Relaxed structures from a DFT study of Mo on Ti's site in SrTiO3 (Pm-3m)

They can include metastable forms and reference structures, such as a clean host or a free molecule. Learned potentials proposed many of the starting structures, and made any amorphous part.

A periodic cell (MoO36Sr12Ti11, atomic moments summing to 1.8 μB), relaxed in r2SCAN with forces of up to 0.26 eV/Å left:
60
Lattice="3.9067 7.8133 3.9067 3.9067 3.9067 -7.8133 -3.9067 7.8133 -3.9067" pbc="T T T"
O 0.008 9.831 -9.695
O 2.045 9.663 -7.81
Sr -0.007 11.68 -7.803
O 1.877 13.721 -7.812
O 3.909 5.723 -5.958
O 3.913 13.553 -5.965
Ti 1.943 5.836 -5.867
O 5.763 7.853 -5.942
O 0.007 9.641 -5.944
Ti -1.933 9.747 -5.898
Ti 1.975 9.744 -5.87
O 1.853 11.694 -5.932
O 5.773 15.591 -5.923
O 0.015 5.94 -5.788
O 2.067 7.789 -5.8
O 3.91 9.863 -5.785
Ti 1.968 13.651 -5.842
O 2.061 15.608 -5.795
O 2.06 5.773 -3.92
Sr 0.042 7.777 -3.935
Sr 3.899 7.803 -3.9
O -1.852 9.666 -3.923
O 5.954 9.694 -3.909
O 1.87 9.802 -3.909
Sr 0.033 11.712 -3.934
Sr 3.921 11.698 -3.917
O 2.052 13.578 -3.919
O 5.79 13.705 -3.91
Sr 3.923 15.602 -3.915
O 0.022 5.717 -2.043
Ti -1.932 5.84 -1.954
Ti 1.964 5.835 -1.958
O 1.867 7.789 -2.03
O 3.919 9.638 -2.043
Ti 1.993 9.745 -1.966
Ti 5.891 9.745 -1.976
Mo -1.939 9.751 -1.963
O 5.761 11.694 -2.016
O 0.02 13.563 -2.044
O 1.873 15.599 -2.036
O 0.019 2.025 -1.866
O 2.079 3.884 -1.894
O 3.924 5.936 -1.887
O -1.83 7.734 -1.889
O 0.025 9.851 -1.864
O 2.08 11.699 -1.912
Ti 1.953 13.651 -1.949
Sr 0 3.898 -0.029
O 1.89 5.921 -0.017
Sr 0.038 7.776 0.01
Sr 3.921 7.793 -0.012
O 2.049 9.689 -0.012
O 5.788 9.816 -0.004
Sr 0.033 11.718 0.014
Sr 3.922 11.698 -0.011
O 1.887 13.699 -0.014
Sr -0.005 15.586 -0.038
Ti 1.962 5.838 1.94
Ti 1.972 9.746 1.944
O 2.066 7.804 2.002

A periodic cell (MoO78Sr26Ti25, atomic moments summing to 1.8 μB), relaxed in r2SCAN:
130
Lattice="11.72 3.9067 0 0 11.72 -3.9067 3.9067 0 11.72" pbc="T T T"
O 1.936 7.804 -1.98
O 3.914 9.723 -1.957
Ti 1.953 9.767 -1.953
Ti 5.855 9.77 -1.953
Ti 9.762 9.773 -1.959
O 5.834 11.713 -1.961
O 7.804 13.644 -1.968
Ti 9.773 13.676 -1.956
O 7.816 9.774 -1.948
O 1.976 11.679 -1.94
O 9.777 11.717 -1.941
O 11.71 13.684 -1.944
O 1.977 1.94 0.002
O 5.82 1.955 0.007
Sr 3.926 3.933 -0.023
Sr 7.811 3.906 -0.004
O 1.95 5.891 -0.006
O 5.876 5.853 -0.002
O 9.763 5.867 0.008
Sr 3.907 7.813 0.005
Sr 7.811 7.82 0.002
Sr 11.701 7.844 -0.021
O 1.956 9.737 0.008
O 5.857 9.773 -0.001
O 9.772 9.76 0.003
Sr 3.925 11.691 0.022
Sr 7.821 11.713 0.001
Sr 11.719 11.721 -0.001
O 9.754 13.683 0.004
O 1.934 3.948 1.942
O 11.726 5.836 1.932
O 3.917 5.851 1.946
O 5.854 7.817 1.943
O 7.813 9.76 1.95
O 11.713 13.668 1.948
Mo 1.956 1.952 1.954
O 3.905 1.979 1.977
Ti 5.885 1.951 1.95
O 5.892 3.911 1.955
O 9.736 3.903 1.952
Ti 1.951 5.864 1.955
Ti 5.855 5.858 1.955
O 7.825 5.888 1.968
Ti 9.747 5.861 1.957
O 1.97 7.825 1.982
O 9.795 7.82 1.962
Ti 1.954 9.761 1.951
O 3.908 9.785 1.96
Ti 5.868 9.759 1.961
Ti 9.774 9.764 1.955
O 11.713 9.81 1.96
O 5.87 11.724 1.956
O 9.741 11.729 1.952
Ti 9.763 13.668 1.957
O 5.868 1.945 3.9
O 1.932 1.969 3.906
Sr 3.933 3.93 3.928
Sr 7.814 3.908 3.911
Sr 11.704 3.883 3.93
O 1.959 5.855 3.919
O 5.855 5.863 3.902
O 9.808 5.856 3.902
Sr 3.908 7.815 3.907
Sr 7.812 7.817 3.908
Sr 11.704 7.837 3.93
O 5.868 9.755 3.902
O 9.765 9.773 3.911
Sr 3.907 11.708 3.903
Sr 7.815 11.713 3.9
Sr 11.722 11.722 3.905
O 9.773 13.674 3.911
O 13.658 13.688 3.917
O 3.899 1.947 5.822
Ti 5.86 1.95 5.849
O 5.851 3.906 5.843
O 7.822 5.852 5.84
O 5.854 11.715 5.839
O 7.805 1.972 5.874
O 9.776 3.91 5.861
O 13.662 3.908 5.851
O 3.911 5.867 5.868
Ti 5.865 5.866 5.863
Ti 9.771 5.86 5.864
O 11.729 5.869 5.873
Ti 13.676 5.858 5.885
O 5.871 7.809 5.858
O 9.767 7.813 5.855
O 13.681 7.818 5.882
O 3.904 9.761 5.852
Ti 5.857 9.77 5.863
O 7.814 9.771 5.867
Ti 9.768 9.765 5.861
O 11.721 9.761 5.856
Ti 13.68 9.762 5.859
O 9.767 11.72 5.866
O 13.664 11.724 5.863
Ti 9.759 13.675 5.858
O 11.711 13.682 5.88
Ti 13.669 13.668 5.857
O 5.832 1.964 7.81
Sr 3.911 3.919 7.818
Sr 7.812 3.911 7.813
Sr 11.719 3.903 7.817
O 5.876 5.848 7.805
O 13.703 5.85 7.819
O 9.76 5.86 7.811
Sr 3.905 7.812 7.814
Sr 7.813 7.812 7.817
Sr 11.719 7.82 7.821
O 5.855 9.77 7.803
O 9.77 9.761 7.811
O 13.667 9.779 7.82
Sr 7.829 11.695 7.793
Sr 11.725 11.715 7.811
O 13.68 13.672 7.818
Sr 15.606 15.602 7.793
Ti 5.859 1.957 9.743
O 7.804 1.944 9.756
O 3.916 1.958 9.806
O 5.871 3.906 9.779
O 9.757 3.904 9.768
O 13.685 3.908 9.784
O 3.907 5.842 9.762
O 11.729 5.841 9.755
Ti 5.86 5.868 9.774
O 7.821 5.868 9.775
Ti 9.771 5.866 9.768
Ti 13.676 5.861 9.777
O 9.794 7.805 9.77
O 13.666 7.809 9.765

A periodic cell (MoO36Sr12Ti11, charge -1, atomic moments summing to 2.7 μB), relaxed in r2SCAN with forces of up to 0.19 eV/Å left:
60
Lattice="3.9067 7.8133 3.9067 3.9067 3.9067 -7.8133 -3.9067 7.8133 -3.9067" pbc="T T T"
Ti 1.942 9.779 -9.737
O 2.013 11.677 -9.675
Mo 1.936 13.681 -9.739
O -0.028 9.83 -9.601
Sr -0.02 7.808 -7.786
Sr 3.881 7.825 -7.798
O 2.08 9.704 -7.78
Sr -0.028 11.72 -7.782
Sr 3.898 11.726 -7.773
Sr 3.905 15.644 -7.771
O 1.779 13.75 -7.732
O 3.832 5.792 -5.982
O -0.012 9.711 -5.993
O 3.891 13.611 -5.971
O 5.768 7.871 -5.897
O 1.849 11.725 -5.88
O 5.767 15.626 -5.892
Ti 1.944 5.866 -5.84
O 1.994 7.827 -5.764
Ti -1.958 9.763 -5.827
Ti 1.942 9.775 -5.833
Ti 5.841 9.768 -5.838
O 5.914 11.739 -5.767
Ti 1.933 13.688 -5.839
Ti 5.849 13.682 -5.832
O -0.027 5.947 -5.685
O 3.886 9.864 -5.701
O 2.003 15.64 -5.747
Sr -0.017 3.909 -3.885
O 2.06 5.816 -3.875
Sr -0.002 7.807 -3.887
Sr 3.875 7.835 -3.873
O -1.813 9.71 -3.932
O 5.986 9.728 -3.872
O 1.809 9.827 -3.883
Sr 0.001 11.737 -3.878
Sr 3.887 11.728 -3.871
Sr 7.793 11.713 -3.898
O 2.075 13.607 -3.871
O 5.683 13.74 -3.884
O -0.013 5.778 -2.056
O 3.897 9.698 -2.07
O -0.01 13.632 -2.061
O 1.878 7.819 -1.993
O 5.752 11.729 -1.985
O 1.866 15.633 -2.01
O 2.023 3.918 -1.873
Ti 1.938 5.861 -1.927
Ti 1.931 9.773 -1.921
Ti 5.843 9.775 -1.927
O 2.024 11.732 -1.864
Ti 1.94 13.675 -1.926
O -0.021 2.034 -1.784
O 3.884 5.934 -1.764
O 0.039 9.848 -1.777
O 1.791 5.944 0.023
Sr 3.899 7.831 0.028
O 2.093 9.713 0.033
O 5.703 9.854 0.022
O 1.793 13.729 0.023

A periodic cell (MoO78Sr26Ti25, charge -1, atomic moments summing to 2.7 μB), relaxed in r2SCAN:
130
Lattice="11.72 3.9067 0 0 11.72 -3.9067 3.9067 0 11.72" pbc="T T T"
O 3.912 9.712 -2.077
O 7.822 13.623 -2.085
O 1.905 7.805 -1.993
Ti 9.757 9.774 -1.966
O 5.827 11.709 -1.987
Ti 9.757 13.678 -1.958
O 5.906 7.806 -1.926
Ti 1.944 9.77 -1.95
Ti 5.85 9.776 -1.948
O 1.995 11.685 -1.924
O 9.806 11.713 -1.914
O 7.814 9.795 -1.831
O 11.717 13.706 -1.829
O 2.08 1.922 -0.039
O 5.743 1.98 -0.009
Sr 3.928 3.929 -0.013
Sr 7.811 3.908 -0.002
O 5.979 5.825 -0.002
O 1.819 5.901 -0.005
O 9.627 5.89 -0.002
Sr 3.913 7.816 0
Sr 7.809 7.814 -0.002
Sr 11.701 7.833 -0.025
O 2.081 9.729 0.005
O 9.886 9.742 0.005
O 5.738 9.796 -0.003
Sr 3.921 11.699 0.024
Sr 7.816 11.721 0.004
Sr 11.708 11.725 -0.002
O 9.646 13.71 0.002
O 3.907 5.832 1.826
O 11.679 5.821 1.828
O 7.811 9.74 1.831
O 11.722 13.639 1.825
O 1.909 3.944 1.923
O 9.714 3.903 1.927
Ti 1.956 5.86 1.948
Ti 9.767 5.857 1.942
O 5.818 7.822 1.915
Ti 1.952 9.759 1.949
O 9.718 11.728 1.927
Mo 1.953 1.954 1.952
Ti 5.858 1.956 1.965
O 5.908 3.912 1.982
Ti 5.867 5.857 1.956
O 1.998 7.823 1.994
O 9.797 7.825 1.987
Ti 5.869 9.76 1.967
Ti 9.775 9.759 1.951
O 5.901 11.726 1.973
Ti 9.758 13.665 1.963
O 3.946 1.993 2.082
O 7.801 5.913 2.085
O 3.907 9.821 2.074
O 11.712 9.823 2.079
O 5.999 1.924 3.908
O 1.824 1.987 3.945
Sr 3.926 3.927 3.924
Sr 7.813 3.906 3.91
Sr 11.695 3.884 3.921
O 2.073 5.838 3.918
O 9.88 5.836 3.916
O 5.721 5.894 3.903
Sr 3.908 7.817 3.904
Sr 7.814 7.814 3.915
Sr 11.701 7.83 3.918
O 5.982 9.733 3.897
O 9.65 9.793 3.909
Sr 3.902 11.725 3.908
Sr 7.809 11.715 3.904
Sr 11.721 11.72 3.909
O 9.909 13.646 3.904
O 13.549 13.704 3.914
O 3.911 1.917 5.739
O 7.805 5.822 5.734
O 3.91 9.731 5.732
O 11.717 9.728 5.744
O 5.816 3.909 5.816
O 13.627 3.906 5.838
O 9.726 7.815 5.831
O 5.823 11.712 5.815
O 13.637 11.725 5.843
Ti 5.854 1.952 5.867
O 9.811 3.912 5.89
Ti 5.872 5.867 5.866
Ti 9.773 5.856 5.854
Ti 13.669 5.855 5.854
O 5.893 7.809 5.875
O 13.709 7.822 5.907
Ti 5.852 9.775 5.868
Ti 9.766 9.766 5.861
Ti 13.683 9.757 5.85
O 9.803 11.719 5.888
Ti 9.753 13.68 5.867
Ti 13.658 13.668 5.853
O 7.82 2.004 5.991
O 3.901 5.895 5.987
O 11.709 5.906 5.996
O 7.813 9.804 5.977
O 11.725 13.713 5.985
O 5.741 1.983 7.803
Sr 3.912 3.902 7.812
Sr 7.808 3.912 7.813
Sr 11.721 3.906 7.812
O 5.982 5.831 7.805
O 13.79 5.831 7.823
O 9.623 5.889 7.816
Sr 3.903 7.812 7.815
Sr 7.81 7.814 7.814
Sr 11.721 7.817 7.817
O 9.88 9.739 7.812
O 5.739 9.789 7.802
O 13.549 9.799 7.823
Sr 7.831 11.706 7.8
Sr 11.717 11.721 7.805
O 13.809 13.642 7.817
Sr 15.604 15.61 7.792
O 7.821 1.909 9.625
O 3.904 5.806 9.644
O 11.711 5.81 9.639
O 9.719 3.903 9.735
O 13.629 7.808 9.748
Ti 5.862 1.961 9.77
O 5.904 3.909 9.788
O 13.715 3.905 9.81
Ti 5.858 5.872 9.773
Ti 9.773 5.872 9.76
Ti 13.678 5.861 9.758
O 3.901 1.99 9.885
O 7.808 5.896 9.898

A periodic cell (MoO36Sr12Ti11, charge +2), relaxed in HSE06 with forces of up to 0.21 eV/Å left:
60
Lattice="3.9067 7.8133 3.9067 3.9067 3.9067 -7.8133 -3.9067 7.8133 -3.9067" pbc="T T T"
Ti 1.967 9.7 -9.75
O 0.008 9.781 -9.768
Mo 1.951 13.672 -9.767
O 1.953 13.674 -7.866
O 1.958 5.856 -7.814
Sr 0 7.813 -7.803
O 1.952 9.782 -7.822
Sr -0.023 11.705 -7.781
Sr 3.925 11.698 -7.793
Sr 3.927 15.637 -7.79
O 1.966 3.907 -5.868
Ti 1.872 5.856 -5.863
O 3.958 5.859 -5.866
O 1.964 7.807 -5.867
Ti -1.959 9.763 -5.94
O -0.007 9.76 -5.852
Ti 1.945 9.766 -5.853
O 3.914 9.753 -5.857
O 1.957 11.726 -5.872
O 0.007 13.68 -5.869
O 3.907 13.675 -5.871
Ti 5.858 13.67 -5.859
O 1.961 15.626 -5.877
O -1.961 7.814 -5.844
Ti 1.955 13.675 -5.779
Sr 0.011 3.907 -3.903
O -1.958 5.872 -3.9
O 1.966 5.856 -3.914
Sr 0.031 7.797 -3.927
Sr 3.873 7.826 -3.887
O -1.952 9.767 -3.856
O 1.94 9.77 -3.9
O 5.863 9.754 -3.915
Sr 0.02 11.734 -3.939
Sr 3.893 11.718 -3.91
O 1.954 13.68 -3.908
O 1.952 17.573 -3.906
O -1.953 3.914 -1.952
O -0.007 5.873 -1.957
Ti 1.958 5.859 -1.961
O -1.95 7.862 -1.954
O 3.906 9.771 -1.956
Ti 5.9 9.766 -1.995
O -1.955 11.672 -1.955
O -0.008 13.659 -1.953
O 3.907 13.668 -1.951
O -0.001 1.952 -1.944
O 1.949 3.9 -1.943
O 1.942 7.82 -1.948
O -0.052 9.769 -1.95
Ti 2.031 9.769 -1.95
O 1.939 11.719 -1.946
Ti 1.909 13.673 -1.91
Sr -0.02 3.925 -0.019
O 1.954 5.845 0.006
Sr 3.904 7.81 -0.01
O 1.948 9.77 0
Ti 1.936 5.921 1.937
O 1.952 7.805 1.951
Sr 3.884 7.802 3.884

A periodic cell (MoO36Sr12Ti11, net moment 2 μB), relaxed in HSE06 with forces of up to 0.15 eV/Å left:
60
Lattice="3.9067 7.8133 3.9067 3.9067 3.9067 -7.8133 -3.9067 7.8133 -3.9067" pbc="T T T"
O 1.952 5.858 -7.809
Sr 0.002 7.81 -7.813
O 1.957 9.743 -7.803
Sr -0.013 11.708 -7.799
O 1.95 13.674 -7.795
O 0.005 5.866 -5.855
Ti 1.929 5.858 -5.859
O 3.887 5.852 -5.866
O 5.857 7.892 -5.858
Ti -1.952 9.765 -5.883
O -0.006 9.767 -5.86
Ti 1.956 9.766 -5.866
O 3.896 9.794 -5.854
Ti 5.856 9.759 -5.862
O 1.939 11.717 -5.85
O 0.003 13.672 -5.86
O 3.9 13.672 -5.867
O 1.941 15.631 -5.852
O 5.857 15.613 -5.858
O 3.895 17.556 -5.856
O 1.95 7.815 -5.848
Ti 1.952 13.673 -5.839
O 1.949 1.955 -3.901
O 1.961 5.864 -3.912
Sr 0.013 7.803 -3.923
Sr 3.893 7.823 -3.891
O -1.951 9.765 -3.924
O 1.944 9.761 -3.901
O 5.864 9.792 -3.897
Sr 0.012 11.73 -3.923
Sr 3.908 11.722 -3.905
O 1.955 13.671 -3.912
O 1.966 3.908 -1.962
O 0.009 5.831 -1.959
Ti -1.95 5.867 -1.953
O -1.952 7.733 -1.955
O 1.954 7.811 -1.965
Mo -1.954 9.766 -1.954
Ti 1.977 9.767 -1.957
O 3.9 9.76 -1.959
Ti 5.873 9.765 -1.966
O 1.963 11.725 -1.969
O 0.01 13.696 -1.957
O 1.964 15.621 -1.961
O 0.005 1.954 -1.946
Ti 1.95 5.859 -1.949
O 0.017 9.773 -1.947
O 5.848 11.714 -1.937
Ti 1.939 13.673 -1.943
Sr -0.017 3.916 -0.016
O 1.948 5.883 -0.01
Sr 0.017 7.803 0.014
Sr 3.903 7.815 -0.002
O 1.953 9.768 -0.004
Sr 0.017 11.727 0.015
Sr 3.904 11.716 -0.003
O 1.948 13.647 -0.009
O 1.954 7.826 1.952
Ti 1.953 9.766 1.952
Sr 3.889 7.806 3.889

A periodic cell (MoO36Sr12Ti11, charge -1, net moment 3 μB), relaxed in HSE06 with forces of up to 0.17 eV/Å left:
60
Lattice="3.9067 7.8133 3.9067 3.9067 3.9067 -7.8133 -3.9067 7.8133 -3.9067" pbc="T T T"
O 1.973 9.752 -7.809
Sr -0.018 11.704 -7.797
Sr 3.923 15.64 -7.794
O 1.933 13.666 -7.745
Ti 1.967 5.859 -5.858
O 3.835 5.851 -5.867
O 1.945 7.82 -5.856
O 5.855 7.881 -5.852
O 0.007 9.767 -5.894
Ti 1.954 9.767 -5.863
O 3.901 9.793 -5.856
Ti 5.858 9.75 -5.86
Ti 1.949 13.673 -5.876
O 3.909 13.663 -5.865
O 5.848 15.615 -5.858
O -0.009 5.88 -5.848
Ti -1.95 9.766 -5.845
O 1.938 11.712 -5.838
O 1.953 15.628 -5.845
O 3.897 17.569 -5.85
O -1.934 9.772 -3.976
O 1.945 5.875 -3.899
Sr 0.012 7.796 -3.927
Sr 3.893 7.83 -3.887
O 1.961 9.75 -3.914
O 5.874 9.791 -3.899
Sr 0.016 11.735 -3.924
Sr 3.908 11.724 -3.902
O 1.963 13.665 -3.899
O 5.839 13.67 -3.911
Sr 3.904 15.62 -3.907
O 1.967 3.913 -1.976
O 0.004 5.832 -1.957
Ti -1.953 5.875 -1.954
Ti 1.951 5.859 -1.951
O -1.95 7.744 -1.962
O 1.96 7.805 -1.957
O 3.914 9.746 -1.966
Mo -1.954 9.766 -1.954
Ti 1.939 9.767 -1.956
O 1.979 11.722 -1.968
O 0.008 13.684 -1.964
Ti 1.959 13.673 -1.959
O 1.952 15.624 -1.969
O -0.004 1.963 -1.949
O 3.898 5.858 -1.92
O 0.07 9.774 -1.947
Ti 5.853 9.765 -1.948
O 5.833 11.717 -1.939
Sr -0.019 3.918 -0.018
O 1.932 5.874 -0.004
Sr 0.018 7.801 0.018
Sr 3.908 7.819 -0.001
O 1.973 9.769 0.004
O 5.849 9.774 -0.007
Sr 3.904 11.715 -0.006
O 1.938 13.648 -0.008
O 1.964 7.824 1.951
Ti 1.953 9.766 1.953
Sr 3.889 7.798 3.887

A periodic cell (MoO36Sr12Ti11, charge +1, net moment 1 μB), relaxed in HSE06 with forces of up to 0.11 eV/Å left:
60
Lattice="3.9067 7.8133 3.9067 3.9067 3.9067 -7.8133 -3.9067 7.8133 -3.9067" pbc="T T T"
O 0.007 9.759 -9.766
O 1.98 5.855 -7.809
O 1.965 9.751 -7.811
Sr -0.012 11.7 -7.785
Sr 3.919 11.699 -7.791
O 1.95 13.677 -7.786
Sr 3.922 15.637 -7.789
O 1.987 3.916 -5.853
Ti 1.874 5.854 -5.856
O 3.984 5.859 -5.864
O 1.98 7.798 -5.859
O 0 9.749 -5.871
Ti -1.956 9.764 -5.893
Ti 1.944 9.763 -5.862
Ti 5.841 9.783 -5.864
Ti 5.86 13.669 -5.857
O 3.908 9.775 -5.846
O 1.944 11.712 -5.848
Ti 1.955 13.673 -5.831
O 3.905 13.672 -5.849
O 1.955 15.64 -5.844
O 1.953 1.96 -3.907
Sr 0.007 3.904 -3.895
O 1.98 5.868 -3.921
Sr 0.013 7.797 -3.926
Sr 3.892 7.825 -3.886
O -1.95 9.761 -3.935
O 1.927 9.757 -3.898
O 5.863 9.783 -3.897
Sr 0.013 11.737 -3.935
Sr 3.898 11.72 -3.917
O 1.953 13.664 -3.907
Sr 3.902 15.626 -3.908
O 1.962 3.913 -1.967
O 0 5.85 -1.971
O -1.951 7.784 -1.956
O 1.927 7.827 -1.959
Mo -1.953 9.766 -1.954
O -0.076 9.767 -1.952
Ti 2.03 9.77 -1.952
O 3.899 9.779 -1.954
Ti 5.902 9.764 -1.97
O 1.922 11.708 -1.964
O -0.007 13.678 -1.956
O 3.916 13.658 -1.954
O 1.952 15.611 -1.97
Ti -1.936 5.838 -1.949
Ti 1.961 5.86 -1.948
O 3.905 5.876 -1.945
Ti 1.909 13.675 -1.939
Sr -0.016 3.924 -0.025
O 1.941 5.875 -0.006
Sr 3.911 7.811 0.001
O 1.928 9.769 -0.009
O 1.95 13.654 -0.012
O 3.907 9.766 1.94
O 1.951 3.936 1.951
O 1.952 7.814 1.951
O 1.954 11.716 1.952
Sr 3.89 7.798 3.88

A periodic cell (MoO36Sr12Ti11, charge -2), relaxed in HSE06:
60
Lattice="3.9067 7.8133 3.9067 3.9067 3.9067 -7.8133 -3.9067 7.8133 -3.9067" pbc="T T T"
Ti 1.946 9.789 -9.771
Mo 1.942 13.673 -9.766
O -0.023 9.882 -9.67
Sr 3.884 7.819 -7.822
O 2.054 9.765 -7.8
Sr -0.039 11.696 -7.8
O 1.826 13.656 -7.751
Sr 3.898 15.645 -7.79
O -0.007 9.642 -5.982
O 3.898 13.527 -5.966
O 3.844 5.738 -5.949
Ti 1.96 5.849 -5.857
O 2.063 7.819 -5.862
Ti 5.84 9.743 -5.856
Ti 1.944 9.767 -5.872
Ti 1.927 13.67 -5.887
Ti 5.846 13.672 -5.862
O 2.073 15.634 -5.863
O -0.017 6.002 -5.759
O 5.72 7.881 -5.831
Ti -1.955 9.764 -5.832
O 3.889 9.917 -5.772
O 1.789 11.708 -5.827
O 5.71 15.608 -5.845
O -1.848 9.779 -3.968
O 2.037 5.881 -3.901
Sr 0.012 7.804 -3.929
Sr 3.871 7.825 -3.89
O 1.853 9.734 -3.912
O 5.947 9.81 -3.889
Sr 0.012 11.735 -3.924
Sr 3.893 11.733 -3.903
Sr 7.791 11.699 -3.924
O 2.047 13.681 -3.9
O 5.742 13.665 -3.908
Sr 3.887 15.608 -3.913
O -0.006 5.717 -2.053
O 3.901 9.62 -2.052
O 0 13.547 -2.052
O 2.083 3.919 -1.972
O -1.847 7.745 -1.968
Ti 1.922 9.773 -1.959
O 2.094 11.719 -1.985
Ti 1.943 13.674 -1.959
O 1.812 15.619 -1.956
Ti 1.935 5.855 -1.943
O 1.81 7.809 -1.941
Ti 5.844 9.76 -1.949
O 0.037 9.899 -1.865
O 5.701 11.722 -1.928
O -0.012 2.083 -1.85
O 3.889 5.99 -1.842
O 1.836 5.857 -0.012
Sr 0.004 7.8 0.001
Sr 3.896 7.826 0.008
O 2.047 9.789 -0.001
O 5.743 9.772 -0.009
Sr 3.895 11.707 -0.004
O 1.842 13.641 -0.02
O 2.087 7.833 1.936

A periodic cell (MoO36Sr12Ti11, charge -4), relaxed in HSE06 with forces of up to 0.13 eV/Å left:
60
Lattice="3.9067 7.8133 3.9067 3.9067 3.9067 -7.8133 -3.9067 7.8133 -3.9067" pbc="T T T"
Sr 0.005 11.711 -11.713
Ti 1.965 9.803 -9.753
O -0.014 9.87 -9.839
O 2.052 11.665 -9.638
O 2.017 6.036 -7.815
Sr 0.013 7.812 -7.8
Sr 3.906 7.817 -7.81
O 1.905 9.609 -7.802
Sr -0.002 11.72 -7.8
O 2.003 13.806 -7.743
O 1.829 11.715 -5.987
O -0.014 6.021 -5.921
Ti 5.86 9.744 -5.858
Ti 1.967 9.773 -5.856
O 3.905 9.91 -5.932
Ti 1.948 13.688 -5.893
O 3.843 5.762 -5.791
Ti 2.006 5.859 -5.835
O 0.017 9.658 -5.808
Ti -1.934 9.767 -5.812
O 3.919 13.546 -5.783
O 2.066 7.833 -5.686
O 5.995 11.749 -5.693
O 2.078 15.631 -5.692
O -1.991 9.647 -3.962
O 2.036 2.136 -3.918
Sr 0.013 3.898 -3.896
O 1.88 5.718 -3.892
O -1.881 5.998 -3.915
Sr 0.009 7.808 -3.92
Sr 3.911 7.832 -3.876
O 5.8 9.642 -3.883
O 2.048 9.923 -3.905
Sr 0.018 11.734 -3.907
Sr 3.911 11.743 -3.905
O 1.892 13.504 -3.878
O 1.856 7.807 -2.112
O 5.726 11.728 -2.093
O 1.843 15.637 -2.106
O 0.002 2.096 -2.019
O 3.905 5.982 -1.983
Ti 1.915 9.782 -1.963
O 0.079 9.878 -2.009
Ti 1.969 13.681 -1.953
O 0.015 5.731 -1.87
Ti 1.955 5.868 -1.941
O 3.936 9.62 -1.87
Mo -1.946 9.774 -1.947
Ti 5.859 9.774 -1.937
O 0.027 13.583 -1.87
O 2.091 3.925 -1.811
O 2.101 11.726 -1.797
O 2.014 6.031 0.005
Sr 0.017 7.823 0.014
Sr 3.904 7.83 0.005
O 1.901 9.606 0.016
Sr 0.009 11.743 0.009
O 1.87 3.976 1.841
O 1.835 11.704 1.802
Ti 1.961 9.773 1.96

A periodic cell (MoO36Sr12Ti11, charge -4), relaxed in HSE06:
60
Lattice="3.9067 7.8133 3.9067 3.9067 3.9067 -7.8133 -3.9067 7.8133 -3.9067" pbc="T T T"
Sr 0.013 11.713 -11.701
O -0.052 9.924 -9.802
Ti 1.964 9.767 -9.749
O 2.134 11.656 -9.565
O 2.031 6.033 -7.822
Sr 0.012 7.814 -7.795
Sr 3.893 7.824 -7.825
O 1.889 9.563 -7.75
Sr -0.007 11.709 -7.804
O 2.053 13.879 -7.73
O 1.793 11.733 -6.011
O 0.022 6.033 -5.938
Ti -1.93 9.771 -5.859
Ti 1.988 9.769 -5.869
O 3.858 9.97 -5.901
O 3.835 5.685 -5.788
Ti 1.954 5.864 -5.829
O -0.008 9.633 -5.777
O 3.926 13.523 -5.777
Ti 1.945 13.683 -5.846
O 2.096 7.822 -5.676
O 6.028 11.748 -5.679
O 2.088 15.633 -5.652
O -1.873 6.041 -3.951
O -2.038 9.575 -3.974
O 2.003 2.139 -3.881
Sr 0.019 3.91 -3.895
O 1.892 5.707 -3.909
Sr 0.002 7.814 -3.912
Sr 3.918 7.828 -3.886
O 2.028 9.933 -3.891
Sr 0.021 11.744 -3.9
Sr 3.901 11.731 -3.903
O 1.917 13.503 -3.917
O 5.794 9.6 -3.846
O 1.825 7.816 -2.123
O 5.68 11.716 -2.095
O 1.834 15.635 -2.146
O -0.004 2.117 -2.02
O 3.93 6.008 -2.022
Ti 1.967 9.777 -1.968
Ti 5.88 9.777 -1.963
O 0.085 9.956 -2.009
O 0.063 5.67 -1.897
Ti 1.933 5.873 -1.929
O 3.9 9.608 -1.86
Mo -1.946 9.774 -1.945
O 0.067 13.531 -1.902
Ti 1.948 13.676 -1.928
O 2.128 3.908 -1.788
O 2.148 11.739 -1.797
O 2.033 6.076 -0.047
Sr 0.029 7.818 0.027
Sr 3.909 7.826 -0.004
O 1.891 9.607 0.026
Sr 0.003 11.741 -0.003
O 1.787 3.985 1.768
O 1.8 11.706 1.79
Ti 1.957 5.874 1.952
Ti 1.96 9.773 1.96

A periodic cell (MoO36Sr12Ti11, charge -2, net moment 2 μB), relaxed in HSE06:
60
Lattice="3.9067 7.8133 3.9067 3.9067 3.9067 -7.8133 -3.9067 7.8133 -3.9067" pbc="T T T"
O 1.967 9.75 -7.811
Sr -0.013 11.708 -7.802
O 1.943 13.671 -7.739
O -0.012 5.875 -5.854
Ti 1.96 5.86 -5.856
O 3.83 5.854 -5.862
O 1.941 7.82 -5.854
O 5.857 7.887 -5.856
Ti -1.95 9.767 -5.854
O 0.007 9.769 -5.888
Ti 1.955 9.765 -5.86
O 3.902 9.792 -5.865
Ti 1.948 13.671 -5.867
O 3.909 13.666 -5.854
O 5.851 15.616 -5.861
O 3.9 17.564 -5.858
O 1.938 11.714 -5.844
O 1.949 15.628 -5.844
O -1.945 9.768 -3.981
O 1.935 5.868 -3.899
Sr 0.009 7.801 -3.921
Sr 3.897 7.824 -3.893
O 1.971 9.757 -3.915
O 5.867 9.786 -3.903
Sr 0.012 11.73 -3.918
Sr 3.907 11.724 -3.903
O 1.956 13.665 -3.897
O 5.844 13.672 -3.912
Sr 3.904 15.621 -3.906
O 1.967 3.911 -1.97
Ti -1.953 5.866 -1.953
Ti 1.95 5.86 -1.954
O -1.952 7.738 -1.958
O 1.964 7.805 -1.959
Mo -1.954 9.766 -1.954
O 0.075 9.771 -1.952
Ti 1.945 9.765 -1.959
O 3.917 9.75 -1.959
Ti 5.856 9.767 -1.95
O 1.978 11.724 -1.962
O 0.006 13.689 -1.956
Ti 1.956 13.671 -1.958
O 1.956 15.625 -1.969
O 0.003 5.834 -1.949
O 3.898 5.856 -1.926
O 5.835 11.715 -1.945
Sr -0.015 3.911 -0.014
O 1.938 5.876 -0.003
Sr 0.013 7.807 0.013
Sr 3.908 7.818 -0.001
O 1.968 9.767 0.005
O 5.857 9.774 -0.01
Sr 0.013 11.729 0.013
Sr 3.905 11.715 -0.004
O 1.944 13.653 -0.004
O 3.903 9.773 1.947
Ti 1.952 5.853 1.952
O 1.96 7.823 1.953
Ti 1.952 9.766 1.953
Sr 3.892 7.803 3.892
